DFT (LDA) run on tetragonal Cs2TlCl5 (I4mm), uniaxial strain ∥ [110]: -0.75% finished: calculated smallest valence-to-conduction band gap at the same k-point = 1.901 eV
DD-PBE0 run on monoclinic Rb3KCu2As2 (Pm), with the lattice vectors of Rb3KCu2P2 finished: calculated smallest valence-to-conduction band gap at the same k-point = 2.002 eV
DFT-PBEsol run on rhombohedral Rb5CuBiAs (R3m) finished: calculated smallest valence-to-conduction band gap at the same k-point = 0.556 eV
PBEsol+U run on CaFeSi2O6 (C2/c), no spin finished: calculated smallest valence-to-conduction band gap at the same k-point = 3.094 eV
HSE06+D3 run on triclinic SbPSe4 (P-1) finished: calculated smallest valence-to-conduction band gap at the same k-point = 1.750 eV, hole effective mass (harmonic mean over directions) = 1.003 m₀
HSE06+D3(BJ) run on monoclinic WSSe (Cm) finished: calculated smallest valence-to-conduction band gap at the same k-point = 2.063 eV [experiment: WSSe (alloy, P63/mmc): optical gap 1.77 eV (1 layer, micro-photoluminescence peak)]
DFT (r2SCAN) run on orthorhombic LaTaO4 (Pbca), (001)-plane biaxial strain: -1.2% finished: calculated smallest valence-to-conduction band gap at the same k-point = 3.166 eV
GLLB-SC run on monoclinic K2SnSeTe (P2_1/m) finished: calculated smallest valence-to-conduction band gap at the same k-point = 1.895 eV
BLYP+D3(BJ) run on triclinic KB3S5 (P1) finished: calculated smallest valence-to-conduction band gap at the same k-point = 2.630 eV
DFT-PBEsol run on rhombohedral HfV3O6 (R-3) finished: calculated smallest valence-to-conduction band gap at the same k-point = 1.159 eV
SCC-DFTB+LJ (tight binding) run on triclinic C34H44 (P-1), under an applied pressure of 1 GPa finished: calculated smallest valence-to-conduction band gap at the same k-point = 1.884 eV
LDA (VWN) run on TlRbLa2O4 (P-6m2) finished: calculated smallest valence-to-conduction band gap at the same k-point = 2.189 eV